S2 Sc1 Tl1 in P6₃/mmc; B3LYP; calculated VBM–CBM gap 1.93 eV; vs measured: band gap 1.51 eV (optical)
Co4 Ge1 Ti1 in P6̄m2; GGA-PBE; a-axis lattice constant 4.049 Å; c lattice constant 4.984 Å; density 8.360 g cm⁻³; avg. NN distance r_NN 2.387 Å; d_min(Ge–first shell) 2.338 Å; longest Ge bond length in the first coordination shell 2.648 Å
Co5Pt2Cu in P3m1; GGA-PBEsol; density 12.88 g cm⁻³; avg. NN distance r_NN 2.496 Å; a-axis lattice constant 2.598 Å; c lattice constant 16.51 Å; average Pt-site bond length (12 nearest neighbors) 2.625 Å
WZrN2 in P63/mmc, on the lattice of WMoN2; GGA-PBE; avg. NN distance r_NN 2.164 Å; average Zr-site bond length (6 nearest neighbors) 2.247 Å
Ba3 Cs2 Sr3 in R3m, uniaxial strain ∥ [0001]: +1%; GGA-PBE; density of states within about 0.2 eV of the Fermi energy 1.664 states/eV per atom; ΔE vs. the undeformed cell 0.223 meV/atom; uniaxial normal stress (compression negative) 0.159 GPa
beta-Ga2Se3 in Cc, -2.25% biaxial strain in the (001) plane; GGA-PBEsol; calculated VBM–CBM gap 1.10 eV; vs measured: unstrained Ga2Se3 (β, Cc): band gap 1.98 eV (300 K, indirect, optical absorption)
O6 Pb1 Ru2 Sr1 in I4̄2m; SevenNet-l3i5 (machine-learned potential); atomic volume 12.6 Å^3/atom
K1 La2 Rb1 S4 in C2/m, lattice parameters set to RbKHo₂S₄ values; HSE; calculated direct band gap 3.290 eV
B1 Ga1 P2 in P3m1; PET-OMat-S (machine-learned potential) (remark: without LO-TO splitting); highest Γ-point phonon frequency 687 cm⁻¹
rock salt LaAs, uniaxial strain ∥ [110]: +1.5%; MACE-MPA-0 (machine-learned potential); atomic volume 30.1 Å^3/atom; vs measured: unstrained LaAs (Fm-3m): volume 29.09 Å³/atom (diffraction)
HgGeAsBi in R3m, on the lattice of HgGeSbBi; LDA; density of states within about 0.2 eV of the Fermi energy 0.505 states/eV per atom; mean Fermi velocity ⟨v_F⟩ 3.606 10⁵ m/s
Ga1 In1 Sb2 in P3m1, -3% equibiaxial strain in (101̄0); LDA; atomic volume 29.6 Å^3/atom
β-Fe2PO5 in I41/amd, -1% biaxial strain in the (001) plane; GGA-PBEsol; a-axis lattice constant 5.281 Å; c lattice constant 12.59 Å; density 4.211 g cm⁻³; avg. NN distance r_NN 1.724 Å; d_min(P–first shell) 1.535 Å; longest P bond length in the first coordination shell 1.535 Å; vs measured: unstrained Fe2PO5 (I41/amd): a = 5.336, c = 12.457 Å (293 K, diffraction); unstrained Fe2PO5 (Pnma): density 4.18 g/cm³ (single crystal, direct density measurement)
Cr3 K1 O9 Ta1 in Pmn2₁; PBE+U; magnetic moment 0.43 μ_B/atom
Cu1 Rb1 S4 Y2 in Cmcm; GGA-PBE (remark: doubtful: it includes the strain energy of another functional's geometry); formation energy -1.68 eV per atom
GaAlSb2 in R3m; LDA; calculated VBM–CBM gap 0.39 eV